formula  space group  system  functional  result  expt.
Hf3ZrNb2N6  P3m1  (0001) biaxial strain, ε = -1.2%  r²SCAN  unit cell dimension a 3.138 Å; c-axis length 15.77 Å; density 11.07 g/cm3; average nearest-neighbor distance 2.222 Å; smallest first-neighbour distance of hafnium 2.196 Å; longest Hf bond length in the first coordination shell 2.259 Å  -
NbMoS2Se2  P3m1  (0001) biaxial strain, ε = +1.6%  PBE+D3(BJ)  unit cell dimension a 3.339 Å; c-axis length 12.24 Å; density 5.775 g/cm3; average nearest-neighbor distance 2.487 Å; smallest first-neighbour distance of selenium 2.550 Å; longest Se bond length in the first coordination shell 2.595 Å  -
Ga3Al3As5Sb  Cm  -  r²SCAN  unit cell dimension a 21.14 Å; b-axis lattice constant 4.072 Å; c-axis length 7.046 Å; density 4.567 g/cm3; average nearest-neighbor distance 2.468 Å; β (conventional cell) 109.5 degrees  -
In4Te2SeS  -  sheet  DFT-LDA  unit cell dimension a 4.050 Å; b-axis lattice constant 6.966 Å; average nearest-neighbor distance 2.617 Å; height difference Δz between the highest and lowest atoms 5.683 Å  -
Na2SeO4  Fddd  +0.8% uniaxial strain along [001]  GGA-PBE  unit cell dimension a 6.176 Å; b-axis lattice constant 10.34 Å; c-axis length 12.87 Å; density 3.053 g/cm3; average nearest-neighbor distance 1.879 Å; smallest first-neighbour distance of oxygen 1.676 Å  Na2SeO4 (Fddd): a = 6.099, b = 10.163, c = 12.59 Å (diffraction, on the paper's own axes); unstrained Na2SeO4 (orthorhombic, Fddd): density 3.213 g/cm³ (290.55 K)
trigonal Te  P3121  -  GGA-PBE  unit cell dimension a 4.510 Å; c-axis length 5.961 Å; density 6.054 g/cm3; average nearest-neighbor distance 2.893 Å; smallest first-neighbour distance of tellurium 2.893 Å; longest Te bond length in the first coordination shell 3.505 Å  a = 4.457, c = 5.926 Å (α (γSe type), 298 K), density 6.24 g/cm³ (hexagonal (trigonal symmetry), 298 K)
La3Al3N2O6  Cm  under uniaxial strain of -1.2% in the [001] direction  GGA-PBEsol  unit cell dimension a 12.13 Å; b-axis lattice constant 5.859 Å; c-axis length 7.071 Å; density 4.972 g/cm3; average nearest-neighbor distance 1.912 Å; smallest first-neighbour distance of aluminum 1.688 Å  -
CuBiOTe  P4/nmm  (001) biaxial strain, ε = -0.5%  GGA-PBE  unit cell dimension a 4.040 Å; c-axis length 9.786 Å; density 8.651 g/cm3; average nearest-neighbor distance 2.520 Å; smallest first-neighbour distance of bismuth 2.370 Å; longest Bi bond length in the first coordination shell 2.370 Å  unstrained CuBiOTe (P4/nmm): a = 4.035, c = 9.516 Å (polycrystal, X-ray diffraction)
hexagonal Mg2Ni  -  under uniaxial strain of -1% in the [0001] direction  DFT-LDA  unit cell dimension a 5.089 Å; c-axis length 12.78 Å; density 3.732 g/cm3; average nearest-neighbor distance 2.581 Å; smallest first-neighbour distance of nickel 2.544 Å; longest Ni bond length in the first coordination shell 2.624 Å  unstrained Mg2Ni (Mg2Ni type, P6222): density 3.46 g/cm³; unstrained Mg2Ni (P6222): a = 5.205, c = 13.236 Å (diffraction)
ordered Hf0.5Ti0.5Si2  Amm2  under uniaxial strain of -0.75% in the [100] direction  GGA-PBEsol  unit cell dimension a 3.576 Å; b-axis lattice constant 3.599 Å; c-axis length 13.94 Å; density 6.269 g/cm3; average nearest-neighbor distance 2.519 Å; smallest first-neighbour distance of silicon 2.399 Å  -
FeNiBi2  Cmmm  under uniaxial strain of +1.2% in the [100] direction  GGA-PBEsol  unit cell dimension a 5.458 Å; b-axis lattice constant 9.728 Å; c-axis length 8.867 Å; density 11.27 g/cm3; average nearest-neighbor distance 2.721 Å; smallest first-neighbour distance of nickel 2.715 Å  -
PbBr2  Cmce  (001) biaxial strain, ε = +0.5%  rev-vdW-DF2  unit cell dimension a 4.482 Å; b-axis lattice constant 7.559 Å; c-axis length 12.87 Å; density 5.591 g/cm3; average nearest-neighbor distance 3.053 Å; smallest first-neighbour distance of bromine 3.053 Å  unstrained PbBr2 (Pnma): density 6.66 g/cm³
CaSrZr2O6  P4/mmm  at 10 GPa  GGA-PBEsol  unit cell dimension a 4.044 Å; c-axis length 8.087 Å; density 5.100 g/cm3; average nearest-neighbor distance 2.184 Å; smallest first-neighbour distance of oxygen 2.006 Å; longest O bond length in the first coordination shell 2.037 Å  -
ordered MgS0.5Se0.5  P-4m2  under uniaxial strain of +1.6% in the [001] direction  GGA-PBEsol  unit cell dimension a 4.071 Å; c-axis length 5.875 Å; density 2.723 g/cm3; average nearest-neighbor distance 2.489 Å; smallest first-neighbour distance of selenium 2.555 Å; longest Se bond length in the first coordination shell 2.555 Å  -
Co3NiSi8  C2/m  (100) biaxial strain, ε = +1.5%  GGA-PBEsol  unit cell dimension a 12.37 Å; b-axis lattice constant 3.820 Å; c-axis length 6.616 Å; density 4.970 g/cm3; average nearest-neighbor distance 2.299 Å; smallest first-neighbour distance of cobalt 2.283 Å  -
InBN2  R3m  -  GGA-PBEsol  unit cell dimension a 3.044 Å; c-axis length 15.50 Å; density 6.154 g/cm3; average nearest-neighbor distance 1.699 Å; smallest first-neighbour distance of nitrogen 1.451 Å; longest N bond length in the first coordination shell 1.834 Å  -